TaW2N3 (P-62m) by AM05 => theoretical bandgap energy 0.00 eV
L12 TaCo3 (Pm-3m) by r2SCAN meta-GGA => cell volume per atom 11.7 Å³ per atom; vs expt.: volume = 12.36 Å³/atom (diffraction)
tetragonal lead titanate, +2% biaxial strain in the (001) plane by vdW-DF2 (remark: doubtful) => average electron effective mass 0.81 mₑ
AlB3N4 (P-43m) by HSE06@PBE => theoretical smallest direct gap 4.998 eV
GaAl2P2As (P3m1), +3% biaxial strain in the (0001) plane by PET-MAD-S 1.6 (machine-learned potential) => cell volume per atom 22.2 Å³ per atom
ordered Mg0.5Zn0.5O (P-4m2), -2% biaxial strain in the (100) plane by PBE+rVV10L => theoretical smallest direct gap 1.846 eV; vs expt.: Mg0.5Zn0.5O (alloy, P63mc): band gap = 4.5 eV (film)
SrMg2Sb2 (P-3m1), +1% biaxial strain in the (0001) plane by r2SCAN meta-GGA => theoretical bandgap energy 1.26 eV
BeZn2S3 (P3m1) by DFT-LDA => cell volume per atom 16.9 Å³ per atom